TlAlF4 (space group P4/mmm), -1.5% uniaxial strain along [001] / HSE06@PBE / theoretical band gap: 5.46 eV
TaAgAl2 (space group #139) / PBE / theoretical band gap: 0.00 eV
InGaP2 (space group #31) / HSE06@PBE / theoretical band gap: 1.54 eV [measured: InGaP2 (alloy, F-43m): band gap 1.9 eV (295 K)]
Al7As3PSb3 (space group #1) / PBE / theoretical band gap: 1.30 eV
Hf2ZrVO8 (space group #25), on the lattice of Hf2ZrNbO8 / revTPSS / theoretical band gap: 0.00 eV
Fe7Co5Ni2 (space group #10), +1% uniaxial strain along [001] / PBEsol / theoretical band gap: 0.00 eV
BaSrTi2O6 (BST50) (space group #225) / LDA / theoretical band gap: 1.78 eV [measured: Ba0.5Sr0.5TiO3 (alloy, Pm-3m): optical gap 3.2 eV (film, spin-coated at 8000 rpm on Si, annealed at 850 C, Tauc plot from reflectance)]
Mn3Co3Pt2 (space group #99), +1% biaxial strain in the (001) plane / PBE (remark: not the ground state) / theoretical band gap: 0.00 eV
AsNbO4 (space group #65) / PBE / theoretical band gap: 0.34 eV
TiPtSiGe (space group #26) / LAK / theoretical band gap: 0.00 eV
Re4S3Se3Te2 (space group #6) / PBE+D3(BJ) / theoretical band gap: 0.00 eV
GaAlAsP (space group Pmm2), at 3 GPa / B3LYP / theoretical band gap: 2.47 eV